Simulation summary

compound  space group  case  theory  remark  result  expt.
ClF6K  R-3  (11-20) slab, 3.7-Å-thick slab  PBEsol  -  ionization energy 8.22 eV  -
Cu3SiY2  Fmmm  -  PBEsol  -  electronic density of states near the Fermi level (within about 0.4 eV) 0.599 states/eV per atom  -
AgAu6Sn8  R-3  (11-20) slab, 8.1-Å-thick slab  r2SCAN  -  surface energy per unit area 0.55 J m-2  -
anatase (O2Ti)  -  (110) slab, 6.7-Å-thick slab  LDA  -  calculated minimum vertical band gap 2.161 eV  bulk O2Ti (anatase, I41/amd): smallest direct gap 3.5 eV
hexagonal AgNiO2  P6_3/mmc  Cd at the Ag position (Cd_{Ag}), 1-in-8 replacement  PBEsol  doubtful  substitution energy E_sub -0.35 eV  -
Y4BiAs2Se  P2/m  neutral Y-on-Bi antisite, 32-atom cell  PBEsol  -  electronic density of states near the Fermi level (within about 0.4 eV) 0.501 states/eV per atom  -
BaCl4Zn  Pbcn  -  r2SCAN  -  volume per atom 28.7 Å^3/atom  volume 28.37 Å³/atom (diffraction)
Ge2Pt2Zn  P-3m1  (11-20) slab, 8.6-Å-thick slab  r2SCAN  -  surface energy per unit area 0.78 J m-2  -
AgCsS3  C2/c  Sb at the S position (Sb_{S}) (6-fold site), 1-in-24 replacement  LDA  -  net magnetic moment of the simulation cell (spin only) 1 μB; maximum local spin moment 0.626 μB  -
ordered In0.8Al0.2N  Cm  neutral missing N atom (v_{N}) (site 5 of 5), calculated in a cell of 30 atoms  r2SCAN  -  max. displacement of host atoms 0.259 Å  -
Mg5PdZn2  Fmmm  Cu at the Pd position (Cu_{Pd}), 1-in-4 replacement  optB88-vdW  doubtful  electronic density of states near the Fermi level (within about 0.4 eV) 0.305 states/eV per atom  -
Pd3Ta  Pmmn  (100) slab, 4.5-Å-thick slab  r2SCAN+SOC  doubtful: it includes the strain energy of another functional's geometry  surface energy per unit area 1.88 J m-2  -
Pt8AgPd3Ge4  Cm  -  r2SCAN  -  electronic density of states near the Fermi level (within about 0.4 eV) 0.316 states/eV per atom; mixing enthalpy with respect to C2/m Pt2PdGe and C2/m Pt2AgGe 1.813 meV per atom  -
BaPt2As2  I4/mmm  (100) surface, 4.5 Å film  r2SCAN+SOC  -  electronic density of states near the Fermi level (within about 0.2 eV) 0.775 states/eV per atom  -
C14 Os2Sm  -  (10-10) slab, 4.6-Å-thick slab  PBEsol  -  surface energy per unit area 1.96 J m-2  -
PbS  P2_1/m  (010) slab, 4.0-Å-thick slab  r2SCAN  doubtful  electron affinity (EA) 2.86 eV  PbS (Fm-3m): electron affinity 4.6 eV (300 K)
Al4Ga3N7  C2/m  Pb at the Al position (Pb_{Al}) (site 2 of 2), 1-in-16 replacement  mBEEF  doubtful: it includes the strain energy of another functional's geometry  substitution energy E_sub 8.70 eV  -
H6Li2O3S  Amm2  -  rev-vdW-DF2  -  hole eff. mass (directional harmonic avg.) 1.227 m_e  -
AgAu2Cd2MgY3  Amm2  -  MACE-MPA-0 (machine-learned potential)  -  G_Hill 24.38 GPa; E_VRH 65.34 GPa; Γ-point frequency of the computational cell's topmost phonon branch 226.2 1/cm; mixing enthalpy with respect to P-62m Mg3Y3Au2Ag and P-62m Cd3Y3Au2Ag -8.478 meV per atom; Hill-averaged Poisson ratio 0.340; polycrystalline longitudinal sound velocity 3.531 km/s  -
AlMgZr  -  slab model of the (10-10) surface, thickness: approx. 14 Å, indexing: ordered cell, substitution: Ga for outermost Al  HISS  -  electron work function 3.96 eV  -
MgCdS2  P-4m2  (100) surface, 10.2 Å film  HSE06  -  electron affinity (EA) 3.52 eV  -
Ag2CdGeSeTe3  Ama2  -  r2SCAN  -  formation enthalpy -0.24 eV per atom  -
Ca2PPt  Amm2  -  r2SCAN  -  volume per atom 22.9 Å^3/atom  -
Be2SSe4Zn3  I-4m2  -  r2SCAN  -  conduction-band effective mass 0.21 m_e  -